First-principles data

HSE06 gives Ca$_{2}$PdH$_{4}$ (I4/mmm, No. 139) a computed maximum bandgap in the neighbourhood of the Fermi energy of 0.624 eV and a computed energy gap between occupied and unoccupied states of 0.624 eV.

WC predicts that a Cu dopant on an Ag site in SrAg$_{2}$GeS$_{4}$ (I222, No. 23) (1 of 8 replaced) has a computed maximum bandgap in the neighbourhood of the Fermi energy of 0.517 eV and a computed energy gap between occupied and unoccupied states of 0.517 eV. When undoped SrAg2GeS4 (tetragonal) is measured, the band gap is 1.73 eV.

HSE06 gives a neutral Cs interstitial in CsLiMgS2 (I-4m2) (25-atom cell) a computed maximum bandgap in the neighbourhood of the Fermi energy of 4.002 eV and a computed energy gap between occupied and unoccupied states of 0.000 eV.

HSE06 gives a neutral Te-on-Se antisite defect (site 5 of 5) in Cd$_{8}$S$_{2}$Se$_{5}$Te (Cm, No. 8) (calculated in a cell of 32 atoms) a computed maximum bandgap in the neighbourhood of the Fermi energy of 1.222 eV and a computed energy gap between occupied and unoccupied states of 1.222 eV.

r2SCAN+D3(BJ)-ATM gives a neutral native Sb interstitial in BaCaSbBr (R$\bar{3}$m, No. 166) (calculated in a cell of 32 atoms) a computed maximum bandgap in the neighbourhood of the Fermi energy of 0.743 eV and a computed energy gap between occupied and unoccupied states of 0.000 eV.

r2SCAN0 gives a Mg dopant on a Mn site in Ba$_{3}$Mn$_{2}$WO$_{9}$ (P$\bar{3}$m1, No. 164) (1 of 4 replaced) a computed maximum bandgap in the neighbourhood of the Fermi energy of 1.336 eV, a computed energy gap between occupied and unoccupied states of 1.336 eV, a cell spin magnetic moment of 11 Bohr magnetons and a largest local spin magnetic moment μ$_{spin}$ of 4.041 Bohr magnetons.

HSEsol gives a neutral Mo-on-La antisite in La2MoO6 (P21/c) (36-atom cell) a computed maximum bandgap in the neighbourhood of the Fermi energy of 1.799 eV, a computed energy gap between occupied and unoccupied states of 1.605 eV, a cell spin magnetic moment of 3 Bohr magnetons and a largest local spin magnetic moment μ$_{spin}$ of 1.831 Bohr magnetons. Experimentally, undoped La2MoO6 (I-42m) has a band gap of 3.65 eV (powder, absorption edge from reflection spectrum).

PBE0 gives an In dopant on a Cu site (site 1 of 2) in Cu$_{3}$Nb$_{2}$O$_{8}$ (P$\bar{1}$, No. 2) (1 of 6 replaced) (remark: not the ground state; doubtful: the cell isn't fully relaxed) a computed maximum bandgap in the neighbourhood of the Fermi energy of 1.754 eV, a computed energy gap between occupied and unoccupied states of 0.917 eV, a cell spin magnetic moment of 4 Bohr magnetons and a largest local spin magnetic moment μ$_{spin}$ of 0.767 Bohr magnetons. In the lab, Cu3Nb2O8 (P-1) shows a band gap of 2.5 eV (film, 145 nm, 295 K, UV-vis absorption edge).

evGW@r2SCAN predicts that a Se dopant on a S site in CdI2-type silicon(IV) sulfide (with 5.56% selenium) has a computed maximum bandgap in the neighbourhood of the Fermi energy of 2.621 eV and a computed energy gap between occupied and unoccupied states of 2.621 eV.

HSE06 gives In substituting for Sr in SrAl4O7 (C2/c) (1 in 4) (remark: doubtful) a computed maximum bandgap in the neighbourhood of the Fermi energy of 2.317 eV. Experiment gives SrAl4O7 (C2/c) an optical gap of 5.11 eV (powder, doped with 15% Dy3+, combustion synthesis, UV absorption).

HSEsol gives Sb substituting for Se (next to 1 Mg and 3 Zn) in Mg2Zn2Se3Te (Cm) (1 in 12) a computed maximum bandgap in the neighbourhood of the Fermi energy of 1.338 eV, a computed energy gap between occupied and unoccupied states of 0.784 eV, a cell spin magnetic moment of 1 Bohr magnetons and a largest local spin magnetic moment μ$_{spin}$ of 0.393 Bohr magnetons.

HSE06 gives a Cd dopant on a Na site in CsNa$_{2}$As (Pmmn, No. 59) (1 of 16 replaced) (remark: doubtful: the moment doesn't fit the electron count, so bands are partly filled on this k-mesh) a computed maximum bandgap in the neighbourhood of the Fermi energy of 0.320 eV, a computed energy gap between occupied and unoccupied states of 0.000 eV, a cell spin magnetic moment of 0.750 Bohr magnetons and a largest local spin magnetic moment μ$_{spin}$ of 0.099 Bohr magnetons.

HSE06 predicts that a Ga dopant on a vanadium site in wakefieldite (yttrium vanadate) (1 of 8 replaced) has a computed maximum bandgap in the neighbourhood of the Fermi energy of 3.049 eV, a computed energy gap between occupied and unoccupied states of 0.435 eV, a cell spin magnetic moment of 2 Bohr magnetons and a largest local spin magnetic moment μ$_{spin}$ of 0.425 Bohr magnetons. In experiments on undoped YVO4 (I41/amd), the band gap is 3.7 eV (host lattice of activated phosphor).

TASK gives 2H-ScCuO$_{2}$ a computed maximum bandgap in the neighbourhood of the Fermi energy of 3.105 eV and a computed energy gap between occupied and unoccupied states of 3.105 eV. In the lab, ScCuO2 (phase not stated) shows an optical gap of 3.3 eV.

r²SCAN gives a neutral Br vacancy (V_{Br}) (site 1 of 2) in AsBr5Cs2 (I4mm, no. 107) (32-atom supercell) a computed maximum bandgap in the neighbourhood of the Fermi energy of 1.587 eV and a computed energy gap between occupied and unoccupied states of 1.587 eV.

sX-LDA gives GeAs$_{2}$Te$_{4}$ (R$\bar{3}$m, No. 166) a computed maximum bandgap in the neighbourhood of the Fermi energy of 0.439 eV and a computed energy gap between occupied and unoccupied states of 0.439 eV.